fransoletite (Ca3Be2(HPO4)2(PO4)2·4H2O): theory against experiment

### Density
| source | value | notes |
|---|---|---|
| lab | 2.53 g/cm³ | fransoletite, X-ray cell |
| r2SCAN | 2.56 g/cm³ | calculated |

### Volume
| source | value | notes |
|---|---|---|
| lab | 9.96 Å³/atom | diffraction |
| r2SCAN | 9.87 Å³/atom | calculated |